DFT results

According to PBEsol, N3 Nb2 Ta1 [#12] (under an applied pressure of 5 GPa) has an average DOS within approximately ±0.4 eV of the Fermi level of 0.407 states/eV per atom.

According to rVV10, MoTi2Se6 [C2/m] has an average nearest-neighbor distance at the 6-coordinate Ti site of 2.576 Å.

According to PBE+D3(BJ), zinc-blende BP [#216] ([111] axis strained uniaxially by -1.5%) (remark: without LO-TO splitting) has a maximum zone-center phonon frequency (no LO-TO splitting) of 843 1/cm. Measurements on unstrained BP (zinc blende, F-43m) find a highest zone-centre phonon of 794 cm⁻¹ (300 K, Raman scattering).

According to PBE+U, Ge1 Mn1 Na1 O4 [#63] has a highest spin magnetic moment among all atomic sites of 3.900 Bohr magnetons.